Computed values

PBEsol predicts that ordered Ge₀.₂₅Si₀.₇₅O₂ (C2/m, #12) (+2% uniaxial strain along [001]) has a V/N of 8.4 Å^3/atom.
SevenNet-0 (machine-learned potential) gives IrTiSi (Pnma, #62) a V/N of 14.7 Å^3/atom.
PBEsol predicts that CuGaSSe (P3m1) (-0.75% uniaxial strain along [0001]) has a V/N of 20.2 Å^3/atom.
PBEsol gives cubic Sc₂O₃ (Ia3̄, #206) a V/N of 11.7 Å^3/atom. In the lab, it shows a volume of 11.96 Å³/atom (diffraction).